compound & space group & case & theory & result & lab value \\
\hline
anatase titanium dioxide & I4$_1$/amd & +1% uniaxial strain along [110] & GW (G₀W₀@PBEsol) & calculated smallest direct gap 3.916 eV & unstrained TiO2 (anatase, I41/amd): smallest direct gap = 3.98 eV (experiment quoted from earlier work) \\
LiOH & P4/nmm & +1.5% uniaxial strain along [100] & MACE-MPA-0+D3(BJ) (machine-learned potential) & volume 9 Å³/atom & unstrained LiOH (P4/nmm): volume = 9.08 Å³/atom (diffraction) \\